Computed values

[DFT (LDA)] cubic YPb2BiO6 (Fm-3m): calculated minimum direct energy gap = 1.885 eV
[PBE0@PBE] rock-salt SrSe (Fm-3m): calculated minimum direct energy gap = 4.440 eV [observed: smallest direct gap 4.47 eV (NaCl structure, 2 K, at X)]
[DFT (PBE)] chalcopyrite MgSiN2 (I-42d), -1% uniaxial strain along [001]: calculated minimum direct energy gap = 3.702 eV [observed: MgSiN2 (Pna21): smallest direct gap 6.35 eV (film, optical transmittance)]
[HSE06@PBE] trigonal YAlN2 (P3m1): calculated minimum direct energy gap = 3.697 eV
[HSE06@PBE] chalcopyrite beryllium silicon nitride, +0.8% [001] uniaxial strain: calculated minimum direct energy gap = 4.941 eV
[PW91] hexagonal Sc2YAlO6 (P-6m2): calculated minimum direct energy gap = 3.582 eV
[LDA (VWN)] hexagonal indium monotelluride (P-6m2) (remark: doubtful: the gap is so narrow that the bands may be crossed or inverted): calculated minimum direct energy gap = 0.056 eV [observed: InTe (tetragonal TlSe-type, I4/mcm): band gap 0.4 eV (77 K, scanning tunnelling spectroscopy)]
[GW (G0W0@PBE)] trigonal Mo2Se3Te (P3m1), +0.8% equibiaxial strain in (0001): calculated minimum direct energy gap = 1.360 eV [observed: Mo2Se3Te (alloy, P63/mmc): optical gap 1.42 eV (1 layer, photoluminescence peak)]
[rSCAN] TiSiO4 (Cmmm): calculated minimum direct energy gap = 1.480 eV
[DFT (r2SCAN)] indium nitride, -3% equibiaxial strain in (10-10) (remark: doubtful: the gap is so narrow that the bands may be crossed or inverted): calculated minimum direct energy gap = 0.094 eV [observed: unstrained InN (P63mc): band gap 0.7 eV (300 K, direct)]
[r²SCAN+rVV10] 2H-silver cobalt oxide: calculated minimum direct energy gap = 1.293 eV
[HSE06@PBE] tetragonal BaCaW2O8 (I-4), keeping the BaSrW2O8 lattice: calculated minimum direct energy gap = 6.035 eV